DFT results

Crystal, Space group, Case, Theory, Remark, Result, measured
InAlO₃, "R32, no. 155", under uniaxial strain of +0.75% in the [0001] direction, optB88-vdW, -, me* 0.25 mₑ, -
rutile (titanium dioxide), -, -, PBEsol, without LO-TO splitting, top zone-centre optical mode 794 cm^-1, "highest zone-centre phonon = 826 cm⁻¹ (rutile, Raman-active B2g mode)"
InGa2Al3N6, P31m, -, r2SCAN+D3(BJ), -, GH 108.2 GPa; modulus of elasticity (Hill average) 274.4 GPa; elastic stiffness coefficient c11 353.1 GPa; elastic stiffness coefficient c12 134.8 GPa; elastic stiffness coefficient c13 104.1 GPa, -
6H-SiC, P63mc, -, Tersoff (force field), -, GH 182.1 GPa; modulus of elasticity (Hill average) 430.0 GPa; elastic stiffness coefficient c11 485.0 GPa; elastic stiffness coefficient c12 123.4 GPa; elastic stiffness coefficient c13 64.47 GPa; elastic stiffness coefficient c33 544.1 GPa, "shear modulus = 194 GPa (6H, ceramic, representative of fully dense polycrystal), Young's modulus = 450 GPa (6H, approximate value), C11 = 500 GPa (6H, 300 K, ultrasonic resonance), C12 = 111 GPa (6-layer polytype, single crystal, 300 K), C13 = 52 GPa (6H), C33 = 564 GPa (6H, single crystal, 298 K, mixed polytype specimen, predominantly 6H)"
Zn₂SO₄, "P2/c, no. 13", -, PBE+D3(BJ), -, minimum distance from O to its nearest neighbors 1.476 Å; distance from oxygen to the furthest atom in its first coordination sphere 1.509 Å, -
LuGa₂AlS₆, "R3, no. 146", "+4.5% equibiaxial strain in (0001), other strain components zero", PBEsol, -, hole effective mass mh* harmonically averaged over directions 0.567 mₑ; strain-induced change in total energy 46.22 meV/atom; mean biaxial stress (tension positive) 7.854 GPa, -
B2 cobalt aluminide, -, at the lattice parameters of CoFe, r2SCAN+rVV10, -, net magnetic moment μ 0.1 μB per atom, -
HfTiSi₂, "P2₁/m, no. 11", under uniaxial strain of -2.4% in the [100] direction, PBE, -, density of electronic states g(E) within roughly 0.2 eV on either side of the Fermi level 0.271 states/eV per atom; strain-induced change in total energy 8.213 meV/atom; axial stress under uniaxial loading (tensile positive) -6.779 GPa, -
TaNb₂ZrN₄, "R3m, no. 160", -, LAK, doubtful: it includes the strain energy of another functional's geometry, formation energy from the elements -1.2 eV atom⁻¹, -
beta-quartz silica, -, -2% biaxial strain parallel to (0001), HSE06@PBE, -, calculated energy gap 7.4 eV, "unstrained SiO2 (amorphous, fused silica): band gap = 9.0 eV (298 K)"
InGaPAs, Pmm2, -, PW91, without LO-TO splitting, top zone-centre optical mode 312 cm^-1, -
FeCoNi₂B₄, "Pm, no. 6", under uniaxial strain of -2.4% in the [100] direction, SevenNet-l3i5 (machine-learned potential), -, strain-induced change in total energy 3.483 meV/atom; axial stress under uniaxial loading (tensile positive) -5.827 GPa, -